Task: estimate the mBEEF result for ZnWN2 (space group P63mc) (at 5 GPa).
Answer: volume 10.3 Å³ per atom

Task: estimate the EAM (force field) result for Ti4Fe (space group I4/m).
Answer: volume 16.2 Å³ per atom

Task: estimate the CHGNet 0.3.0 (machine-learned potential) result for MgCd3Se4 (space group C2/m).
Answer: volume 23.5 Å³ per atom

Task: estimate the rSCAN result for Al5PAs2Sb2 (space group I-4m2).
Answer: volume 24.8 Å³ per atom

Q: What does HSE06+D3 give for Hf2Te3SeCl4 (space group Cm)?
A: The volume is 28.1 Å³ per atom.

Q: What does PET-OMat-S (machine-learned potential) give for Mg4CdSe2Te3 (space group R3m)?
A: The volume is 31.9 Å³ per atom.

Task: estimate the r2SCAN result for Mn2FeCo (space group Imm2) (remark: doubtful).
Answer: volume 13.0 Å³ per atom

Q: What does PBEsol give for Co3Rh3Pt2 (space group Pmm2)?
A: The volume is 13.0 Å³ per atom.

Q: What does PBEsol give for InGa4AlN6 (space group P3) (-0.5% uniaxial strain along [0001])?
A: The volume is 11.8 Å³ per atom.

Q: What does rVV10 give for CBr2O4 (space group Pna21)?
A: The volume is 16.5 Å³ per atom.

Q: What does SevenNet-0+D3(BJ) (machine-learned potential) give for Ba5Bi2OTe (space group P4/mmm)?
A: The volume is 38.8 Å³ per atom.

Experiment gives unstrained TbTe (Fm-3m) a volume of 28.40 Å³/atom (diffraction).
Task: estimate the PBEsol result for TbTe (space group Fm-3m) ((110) in-plane biaxial strain of -2%).
Answer: volume 28.4 Å³ per atom

Q: What does SevenNet-l3i5 (machine-learned potential) give for Ti4Mn3Pd (space group P4/mmm)?
A: The volume is 14.0 Å³ per atom.

Q: What does r2SCAN give for Cd4Te3Se (space group P-43m) ((001) in-plane biaxial strain of +1.6%)?
A: The volume is 33.9 Å³ per atom.

Q: What does rev-vdW-DF2 give for Sb4S3Se2Te (space group P3m1) (uniaxial [1-100] strain of -1.5%)?
A: The volume is 27.1 Å³ per atom.

Experiment gives CCl3F3Si (C2/m) at ambient pressure a volume of 21.24 Å³/atom (diffraction).
Q: What does r²SCAN+rVV10 give for CCl3F3Si (space group C2/m) (at 6 GPa)?
A: The volume is 15.8 Å³ per atom.

Q: What does r2SCAN give for LaSc2O4 (space group Cmcm)?
A: The volume is 12.7 Å³ per atom.

Task: estimate the vdW-DF2 result for Nb8Cu (space group I4/mmm).
Answer: volume 18.7 Å³ per atom

Q: What does PET-OMat-S (machine-learned potential) give for NbRuCoGa (space group F-43m)?
A: The volume is 14.3 Å³ per atom.

Q: What does r2SCAN give for SrMgZnSi2 (space group P4/nmm)?
A: The volume is 20.7 Å³ per atom.

Experiment gives unstrained C2H8FN4O4P (Cc) a volume of 9.40 Å³/atom (120 K, diffraction).
Q: What does r²SCAN+D3(BJ) give for C2H8FN4O4P (space group Cc) (uniaxial [001] strain of -1.5%)?
A: The volume is 9.0 Å³ per atom.

Q: What does HSE06 give for Cu3IrAl8 (space group Pm-3m)?
A: The volume is 16.3 Å³ per atom.

Q: What does MACE-MPA-0 (machine-learned potential) give for SrRu2Ge2 (space group I4/mmm)?
A: The volume is 20.1 Å³ per atom.

Q: What does MACE-MPA-0 (machine-learned potential) give for TaMnRu6 (space group P4/mmm)?
A: The volume is 14.4 Å³ per atom.